Calculated properties

SevenNet-0 (machine-learned potential) run on rutile VO2 (space group P42/mnm) (remark: doubtful: it relaxed to a cell whose proportions differ from the given one's by over 8%) finished: atomic volume = 10.3 Å3/atom [lab value: volume 9.77 Å³/atom (diffraction)]
GGA-PBEsol run on A15 Nb3Ga (space group Pm-3n) finished: unit cell dimension a = 5.119 Å [lab value: a = 5.181 Å (Cr3Ga type)]
revPBE+D3 run on chalcopyrite copper indium diselenide, (1 1 0) surface plane, 8.2 Å thick film (remark: doubtful: it includes the strain energy of another functional's geometry) finished: surface energy per unit area = 0.64 J/m2
PBE+D3(BJ) run on CdZnSeTe (space group P3m1, trigonal), (112̄0) surface plane, 8.7 Å thick film finished: calculated smallest direct gap = 1.606 eV
r²SCAN run on BaSr₂CdGe₄Si (space group Cm, monoclinic) finished: density of electronic states g(E) within roughly 0.4 eV on either side of the Fermi level = 0.209 states/eV per atom
GGA-PBE run on ordered KCl₀.₆Br₀.₄ (space group C2/m, monoclinic), Cl-site S (site 2 of 2), doped with 16.7% sulfur (remark: doubtful) finished: highest spin moment of any atom = 0.503 μB
r²SCAN run on Sn₄SSeTe₂ (space group P1̄, triclinic) finished: atomic volume = 28.7 Å3/atom
SevenNet-l3i5+D3(BJ) (machine-learned potential) run on Bi4Sb4SeSTe10 (space group P1) finished: modulus of rigidity (Hill average) = 15.54 GPa, E_Hill = 40.84 GPa, maximum zone-centre phonon frequency ω_max of the modelled cell = 204.2 cm⁻¹, mixing enthalpy with respect to Cm Bi₂Sb₂SeTe₅ and Cm Bi₂Sb₂STe₅ = -0.023 meV per atom